r²SCAN+U run on CeNb₂O₆ (Pnma, no. 62) finished: formation energy from the elements = -3.3 eV per atom
HSEsol run on RbPd₂S₂ (P6̄m2, no. 187) finished: formation energy from the elements = -0.7 eV per atom
DFT-PBE run on Y₃AuI₃ (P2₁/m, no. 11) finished: formation energy from the elements = -1.1 eV per atom
r²SCAN+rVV10 run on Ca2BrCl3 (Pn-3m) finished: formation energy from the elements = -2.6 eV per atom
r²SCAN+U run on MnWO₅ (P1̄, no. 2) finished: formation energy from the elements = -2.0 eV per atom
DFT-r2SCAN run on Sc₂NbNi₂C₅ (I4/mmm, no. 139) finished: formation energy from the elements = -0.4 eV per atom
r²SCAN+U run on VF3 (Cmcm) finished: formation energy from the elements = -3.2 eV per atom; vs experiment: VF3 (R-3c): formation enthalpy -1263 kJ/mol, or -3.272 eV/atom (quoted experimental enthalpy)
DFT-PBE run on CeScS₂ (P3̄m1, no. 164) finished: formation energy from the elements = -1.9 eV per atom
r²SCANh run on La2ZnN2I2 (I-4m2) finished: formation energy from the elements = -1.4 eV per atom
DFT-PBE run on Pb₂SbF₇ (Cmcm, no. 63) finished: formation energy from the elements = -2.3 eV per atom
r²SCAN+U run on Hg₂MnUO₆ (C2, no. 5) finished: formation energy from the elements = -1.9 eV per atom
DFT-HSE06 run on CuSi₂N₃ (Cmc2₁, no. 36) finished: formation energy from the elements = -0.8 eV per atom
DFT-r2SCAN run on Ti₅AlSb₂ (I4/mcm, no. 140) finished: formation energy from the elements = -0.6 eV per atom
DFT-r2SCAN run on Al₃PSe₃ (Pc, no. 7) finished: formation energy from the elements = -0.9 eV per atom
DFT-PBE run on SrSn (Cmcm, no. 63) finished: formation energy from the elements = -0.7 eV per atom
DFT-r2SCAN run on Ga2Si2O7 (C2/m) finished: formation energy from the elements = -2.5 eV per atom
r²SCANh run on InGaTe2 (C2/m) finished: formation energy from the elements = -0.5 eV per atom
DFT-r2SCAN run on YHfTaO6 (Pc) finished: formation energy from the elements = -3.6 eV per atom
r²SCAN+U+rVV10 run on CsCoCl₄ (I4₁/a, no. 88) finished: formation energy from the elements = -1.3 eV per atom
DFT-r2SCAN run on Cu₂GeO₄ (C2/m, no. 12) finished: formation energy from the elements = -1.1 eV per atom
r²SCAN+D4 run on C₂N₂Se₂ (P2₁2₁2, no. 18) finished: formation energy from the elements = 0.6 eV per atom
DFT-PBE run on ErIr3B (Pm-3m) finished: formation energy from the elements = -0.7 eV per atom
DFT-r2SCAN run on Ti₅InC₄ (R3m, no. 160) finished: formation energy from the elements = -0.8 eV per atom
DFT-HSE06 run on B₂O₂NH (P2₁, no. 4) finished: formation energy from the elements = -1.7 eV per atom